1. TiCuAg (P63/mmc): DFT-PBEsol cell volume per atom 14.6 A^3/atom
2. tin (Sn) (Pbam): r²SCAN+rVV10 cell volume per atom 36.2 A^3/atom; vs measured: Sn (I41/amd): volume = 27.05 Å³/atom (diffraction)
3. gallium arsenide (GaAs) (Cmc21): DFT (LDA) cell volume per atom 22.2 A^3/atom; vs measured: GaAs (F-43m): volume = 22.59 Å³/atom (diffraction)
4. TaAg2Cu3 (P4mm), at 8 GPa: DFT (LDA) cell volume per atom 13.2 A^3/atom
5. In2AlP2As (P3m1): DFT (r2SCAN) cell volume per atom 24.8 A^3/atom
6. lanthanum oxyselenide (La2O2Se) (I4/mmm), +0.5% biaxial strain parallel to (001): MS1 cell volume per atom 20.9 A^3/atom; vs measured: unstrained La2O2Se (P-3m1): volume = 20.44 Å³/atom (diffraction)
7. InBSb2 (P-4m2), -2% [100] uniaxial strain: PET-OMat-S (machine-learned potential) cell volume per atom 26.2 A^3/atom
8. CaZnSn (P4/nmm): vdW-DF-cx cell volume per atom 24.0 A^3/atom; vs measured: CaZnSn (P63mc): volume = 23.86 Å³/atom (diffraction)
9. β-PbO2 (P42/mnm): vdW-DF3-opt2 cell volume per atom 14.4 A^3/atom; vs measured: volume = 13.88 Å³/atom (diffraction)
10. ordered Ge0.25Si0.75 (R-3), +0.5% biaxial strain parallel to (0001): MS-B86bl cell volume per atom 19.0 A^3/atom
11. Mo6SiAs (Pm-3): r²SCAN-L cell volume per atom 15.0 A^3/atom
12. La2HfZrO7 (Cm), at a pressure of 10 GPa: DFT-PBEsol cell volume per atom 12.6 A^3/atom
13. Li5AgSb2O8 (P-4): AM05 cell volume per atom 12.2 A^3/atom
14. Fr2RbH3 (I4/mmm), -2% biaxial strain parallel to (100): revTPSS cell volume per atom 30.9 A^3/atom
15. PtIn2 (Fm-3m), +1.5% [110] uniaxial strain: MACE-MPA-0 (machine-learned potential) cell volume per atom 22.8 A^3/atom; vs measured: unstrained PtIn2 (Fm-3m): volume = 21.37 Å³/atom (diffraction)
16. CaAg2Te2 (P-3m1): hybrid DFT (HSE06) cell volume per atom 27.8 A^3/atom